First-principles data

| compound | space group | case | method | remark | result | lab value |
|---|---|---|---|---|---|---|
| monoclinic La2Zn2CdGa2 | C2/m | - | HSE12 | - | atomic volume 22.8 A^3/atom | - |
| hexagonal Sc3RuCo2Sn3 | P-62m | In-on-Sn substitution (In_Sn), site fraction 1/9 | r2SCAN | - | ΔE_sub 0.41 eV | - |
| orthorhombic LiAlSe2 (lithium aluminum selenide) | Pna21 | neutral Se vacancy (V_Se) (site 2 of 2), 32-atom host supercell, chemical potentials taken from the elemental phases | LDA | doubtful: it includes the strain energy of another functional's geometry | ΔEf 3.33 eV | - |
| YAu2 | I4/mmm | (001) surface, 17.9 Å film | PBEsol | - | density of electronic states g(E) within roughly 0.2 eV on either side of the Fermi level 0.509 states/eV per atom | - |
| orthorhombic Cd2STe | Pmn21 | neutral Cu interstitial (Cu_i), simulation box of 32 atoms | optB88-vdW | - | theoretical maximum gap around the Fermi energy 0.227 eV; theoretical highest occupied to lowest unoccupied eigenvalue gap 0.000 eV | - |
| monoclinic SrCa5S6(010) surface | C2/m | film 6.0 angstroms in thickness | r2SCAN | - | ionization potential (IP) 4.22 eV | - |
| monoclinic MnFe3CoPd2Ni | C2/m | - | PBEsol+DMFT | - | theoretical energy gap 0.00 eV | - |
| trigonal In3GaPAs3(11-20) surface | P3m1 | film 4.2 angstroms in thickness | PBEsol+D3(BJ) | doubtful: it includes the strain energy of another functional's geometry | E_surf 0.71 J/m² | - |
| orthorhombic Ta3Nb2Fe | Cmmm | - | MACE-MPA-0 (machine-learned potential) | - | enthalpy of formation -0.01 eV atom⁻¹ | - |
| orthorhombic La2PtPd2(100) surface | Immm | film 12.4 angstroms in thickness | r2SCAN | doubtful | density of electronic states g(E) within roughly 0.2 eV on either side of the Fermi level 0.535 states/eV per atom | - |
| hexagonal NiIn6Bi2 | P-62m | - | r2SCAN | doubtful | density of electronic states g(E) within roughly 0.2 eV on either side of the Fermi level 0.398 states/eV per atom | - |
| cubic BaSrPt | F-43m | Al-on-Pt substitution (Al_Pt), site fraction 1/8 | r2SCAN | doubtful: the moment doesn't fit the electron count, so bands are partly filled on this k-mesh | total spin magnetic moment of the cell 1.751 Bohr magnetons; maximum local spin moment 0.326 Bohr magnetons | - |
| monoclinic Li2Ti6O13 (lithium hexatitanate) | C2/m | N-on-O substitution (N_O) (site 2 of 7), doped with 7.69% nitrogen | PBEsol+U | - | theoretical maximum gap around the Fermi energy 2.468 eV; theoretical highest occupied to lowest unoccupied eigenvalue gap 0.000 eV | undoped Li2Ti6O13 (C2/m): band gap 3.52 eV (powder) |
| tetragonal V5RhPt4(110) surface | P4/mmm | film 7.6 angstroms in thickness | optB88-vdW | doubtful: it includes the strain energy of another functional's geometry | E_surf 2.83 J/m² | - |
| orthorhombic Ba4PdAg3 | Pmm2 | - | TM | - | density of electronic states g(E) within roughly 0.4 eV on either side of the Fermi level 0.718 states/eV per atom | - |
| trigonal Li2TiF6 (lithium hexafluorotitanate) | P-31m | neutral F vacancy (V_F), simulation box of 27 atoms | r2SCAN | - | average outward displacement of the defect's nearest neighbors 0.302 Å; maximum host-atom displacement 0.393 Å | - |
| Mg2CuAl | - | slab model of the (0001) surface, around 13 Å in thickness, indices relative to the ordered structure's axes | PBEsol | - | density of electronic states g(E) within roughly 0.2 eV on either side of the Fermi level 0.341 states/eV per atom | - |
| orthorhombic Pd5Al3 | Pbam | Sn-on-Pd substitution (Sn_Pd) (next to 6 Al and 7 Pd), site fraction 1/20 | PBEsol | - | ΔE_sub 2.11 eV | - |
| orthorhombic Y3WO7 | C2221 | Se-on-O substitution (Se_O) (site 2 of 5), site fraction 1/28 | BEEF-vdW | doubtful: it includes the strain energy of another functional's geometry | ΔE_sub 5.72 eV | - |
| rhombohedral In4P3Sb(11-20) surface | R3m | film 6.4 angstroms in thickness | r2SCAN | - | nearest-neighbor distance averaged over all atoms 2.575 Å; slab thickness between the outermost nuclei 5.288 Å; shortest nearest-neighbor distance 2.516 Å | - |
| Mn4Al3 | I4/mmm | (001) surface, 10.4 Å film | PBEsol | - | E_surf 1.27 J/m² | - |
| orthorhombic Sr2La2O5 | Cmce | - | PBEsol | - | elastic Debye temperature θD 366.2 K | - |
| orthorhombic AuBi(010) surface | Fddd | film 9.1 angstroms in thickness | HSE06 | - | theoretical energy gap 0.00 eV | - |
| monoclinic Be2MgZnGe4N8 | Pm | - | HSE06 | - | atomic volume 10.4 A^3/atom | - |
| monoclinic GeC (germanium carbide) | P2/m | 2D sheet, 1L | rVV10 | - | cleavage energy Ecl 0.45 J/m² | - |
| In2Ga4Te3S3 | - | 2D sheet | HSE06 | - | theoretical maximum gap around the Fermi energy 2.189 eV; theoretical highest occupied to lowest unoccupied eigenvalue gap 2.189 eV | - |
| YRhPO | P4/nmm | (100) surface, 11.7 Å film | r2SCAN | - | theoretical energy gap 0.00 eV | - |
| tetragonal SrAu2Ge2 | P4/nmm | - | r2SCAN+SOC | - | theoretical energy gap 0.00 eV | - |
| orthorhombic AgCu2PS4 | Pmn21 | Pd-on-Cu substitution (Pd_Cu), site fraction 1/8 | HSE06 | doubtful | theoretical maximum gap around the Fermi energy 1.139 eV | - |
| hexagonal Sc3GeN2 | P63/mmc | neutral Sc vacancy (V_Sc) (6-fold site), simulation box of 36 atoms | LDA | - | density of electronic states g(E) within roughly 0.4 eV on either side of the Fermi level 0.191 states/eV per atom | - |
| YTiNbIr2 | I-4m2 | (100) surface, 4.3 Å film | rev-vdW-DF2 | doubtful: it includes the strain energy of another functional's geometry | E_surf 2.01 J/m² | - |
| monoclinic Pb4S2SeTe | C2/m | - | PBEsol | - | atomic volume 28.2 A^3/atom | - |